Sc5InN6 in C2/m
functional: r2SCAN
volume: 11.7 Å³/atom

PbZrO3 in P4mm
functional: PBE
volume: 15.0 Å³/atom
measured: PbZrO3 (Pbam): volume 14.27 Å³/atom (100 K, diffraction)

Lu4Se3S in Pm-3m
functional: r2SCAN
volume: 21.3 Å³/atom

NiYC2 in Amm2, no. 38
functional: MACE-MPA-0 (machine-learned potential)
volume: 12.4 Å³/atom

ordered Mg0.25Zn0.75O in Cm, no. 8, +3% uniaxial strain along [001]
functional: PW91
volume: 12.4 Å³/atom

Zr3Ta3Mo2Si4 in Amm2
functional: r2SCAN
volume: 16.7 Å³/atom

Pd3V in Pm-3m, no. 221
functional: RPBE
remark: not the ground state
volume: 15.2 Å³/atom
measured: Pd3V (I4/mmm): volume 14.34 Å³/atom (diffraction)

GeInGaSe4 in I-4m2, no. 119
functional: PET-OMat-S (machine-learned potential)
volume: 24.2 Å³/atom